Calculated properties

| Formula | Symmetry | System | Functional | Remark | Result | expt. |
|---|---|---|---|---|---|---|
| BaIrGeO6 | P312 | - | N12 | - | density of states within about 0.2 eV of the Fermi level 0.440 states/eV per atom; spin polarisation near the Fermi level 45.13 %; largest spin moment on one atom 1.251 μB | - |
| tetragonal Ti-Ag compound Ti₃Ag₂ | I4/mmm | - | HSE06 | - | energy of formation 0.05 eV per atom | - |
| tetragonal Pd-Ni-Au compound Pd₉Ni₂Au | P4/mmm | - | EAM (force field) | - | shear modulus (Hill average) 48.24 GPa; Young's modulus (Hill average) 133.1 GPa; elastic constant C11 220.9 GPa; elastic constant C12 166.0 GPa; elastic constant C13 164.7 GPa; elastic constant C33 216.6 GPa | - |
| Li2CdSTe | P3m1 | +1.5% biaxial strain in the (0001) plane | PBEsol | - | mean electron mass 0.16 electron masses | - |
| rhombohedral Po | - | - | vdW-DF2 | doubtful | density of states within about 0.2 eV of the Fermi level 0.707 states/eV per atom; mean Fermi velocity 13.51 10⁵ m/s | - |
| monoclinic ordered Cd₀.₈Hg₀.₂S₀.₈Te₀.₂ | Cm | biaxially strained by +0.8% in the (001) plane | Stillinger-Weber (force field) | - | volume 26.7 Å³ per atom | - |
| tetragonal ordered MgSe₀.₅S₀.₅ | P4̄m2 | uniaxially strained by -3% along [100], zero transverse strain | PBEsol+D3(BJ) | - | energy relative to the unstrained cell 6.107 meV/atom; uniaxial stress, positive in tension -2.615 GPa | - |
| cubic Hf-Zr-Ru-Co compound HfZrRuCo | F4̄3m | - | r2SCAN | - | bulk modulus 168 GPa | - |
| SnZnSe2 | - | sheet | HSE06@PBE | - | calculated smallest direct gap 2.242 eV | - |
| kyanite (Al₂SiO₅) | - | uniaxially strained by -2.4% along [100], zero transverse strain | PBEsol | - | hole mass (harmonic mean over directions) 2.520 m_e; energy relative to the unstrained cell 6.671 meV/atom; uniaxial stress, positive in tension -9.390 GPa | - |
| orthorhombic magnesium gallium tin nitride (MgGa₂SnN₄) | Pmm2 | - | LDA | doubtful | hole mass (harmonic mean over directions) 1.202 m_e | - |
| wurtzite InP | - | [0001], [11̄00] shear strain component = +1.5% | vdW-DF-cx | - | mean electron mass 0.04 electron masses | InP (P63mc): electron mass 0.078 m_e (nanostructure, along c, magneto-photoluminescence up to 29 T) |